Computed values

formula, symmetry, system, method, result, experimental value
CuGa5Se8, P-42m, "neutral vacant Se site (next to 3 Ga), 28-atom cell, from the pure elements", PBEsol, E_f 2.5 eV, -
CGe2Si, P3m1, "Al incorporated on the Ge sublattice (3-fold site), 1 in 18", PBEsol, a-axis length 3.513 Å; c 6.007 Å; mean dopant-site bond length (CN = 3) 2.132 Å; relative change in mean atomic volume -0.718 %, -
InGaAsSb, R3m, "(11-20) surface, 8.8 Å film", RPBE, calculated electronic band gap 0.8 eV, -
InAlSb2, P-4m2, "neutral Sb vacancy, 32-atom cell, from the pure elements", PET-MAD-S 1.6 (machine-learned potential), E_f 2.8 eV, -
Te2W, -, "Bi incorporated on the W sublattice in a sheet, under -0.75% of biaxial strain in its plane, 14.3% Bi", WC, electron work function 4.3 eV, -
Cd3S3SeZn, Pm, -, PBEsol, a-axis length 6.676 Å; b-axis length 4.090 Å; c 7.090 Å, -
Al7CuLa2, P4mm, "Fe incorporated on the Cu sublattice, 1 in 4", SevenNet-0 (machine-learned potential), substitutional energy 0.3 eV, -
NbS4Ta, P2/m, "free-standing 2D crystal, 1 layer", RPBE, N(E) within ~0.2 eV of E_F 0.489 states/eV per atom, -
zinc-blende GaSb, F-43m, "(110) surface, 8.6 Å film", PBE, ionization potential (IP) 4.4 eV, ionisation energy 4.91 eV ((110) face)
MgSiO3, R32, -, HSE06@PBE, calculated width of the largest electronic gap close to E_F 6.794 eV; calculated ε(lowest unoccupied) − ε(highest occupied) 6.794 eV, "MgSiO3 (enstatite, Pbca): band gap 8.8 eV (300 K, normal-incidence specular reflectance)"
MoSi2-type CuHf2, I4/mmm, "(100) surface plane, 6.3 Å film", PBEsol, specific surface energy 2.3 J m⁻², -
Fe3Re, P6_3/mmc, -, r2SCAN, formation enthalpy 0.4 eV atom⁻¹, -